Computed values

Ca2STe (space group R3m) by PET-OMAD-S (machine-learned potential) → volume 35.8 Å3/atom
CuAgCdGeTe4 (space group I-4) by DFT-LDA → volume 29.3 Å3/atom
ScPb (space group Cmcm) by DFT-LDA → volume 23.8 Å3/atom
Mg2In (space group I4/mmm) by optB88-vdW → volume 24.2 Å3/atom
CoPdZn2N (space group P4/mmm) by r2SCAN meta-GGA → volume 12.1 Å3/atom
Ir3PtAl4 (space group Pmmm) by HSE06 hybrid DFT → volume 13.6 Å3/atom
ordered MgZn0.5Cd0.5HfO4 (space group Imm2) by SevenNet-l3i5 (machine-learned potential) → volume 12.6 Å3/atom
ordered Cd0.6Hg0.4S0.8Se0.2 (space group R3m) by DFT (PBEsol) → volume 25.6 Å3/atom
Cd2ZnSe3 (space group Imm2) by r2SCAN meta-GGA → volume 26.6 Å3/atom
ordered MgAu2Se0.5S3.5 (space group P1) by PBEsol0 → volume 19.0 Å3/atom
SiO2 (space group C2), (010)-plane biaxial strain: -1.6% by HSE06 hybrid DFT → volume 15.0 Å3/atom; vs measured: unstrained SiO2 (P3221): volume 12.57 Å³/atom (diffraction)
LaCaNi4In2 (space group P-6m2) by r2SCAN meta-GGA → volume 19.9 Å3/atom